{"compound": "Ni6Pd5Ge6", "space_group": "Cmm2, No. 35", "method": "r2SCAN", "B_0 [GPa]": 157}
{"compound": "CuMnO2", "space_group": "C2/m, No. 12", "lab value": "bulk modulus 116 GPa (monoclinic distorted delafossite, powder, synchrotron XRD in diamond anvil cell)", "method": "r2SCAN", "B_0 [GPa]": 129}
{"compound": "Zr3Ti4Al13", "space_group": "P4/mmm, No. 123", "method": "r2SCAN", "B_0 [GPa]": 112}
{"compound": "CaLaCu4", "space_group": "C2/m, No. 12", "method": "r2SCAN", "B_0 [GPa]": 59}
{"compound": "CsLa2CuSe4", "space_group": "Cmcm, No. 63", "method": "r2SCAN+rVV10", "B_0 [GPa]": 46}
{"compound": "Mn10Si9BN20", "space_group": "I-4", "method": "r2SCAN", "B_0 [GPa]": 198}
{"compound": "Li3N", "space_group": "P6/mmm", "method": "r2SCAN", "B_0 [GPa]": 56}
{"compound": "Os3IrSi4", "space_group": "R3, No. 146", "method": "r2SCAN", "B_0 [GPa]": 170}
{"compound": "beta-GeTe", "lab value": "GeTe (R3m): bulk modulus 49.9 GPa", "method": "r2SCAN", "B_0 [GPa]": 52}
{"compound": "Th2HfTe6", "space_group": "R-3, No. 148", "method": "r2SCAN+D4", "B_0 [GPa]": 21}
{"compound": "Cs4Cd6S9", "space_group": "P1", "method": "r2SCAN", "B_0 [GPa]": 21}
{"compound": "Si2Te", "space_group": "Cmcm, No. 63", "method": "r2SCAN+D4", "B_0 [GPa]": 35}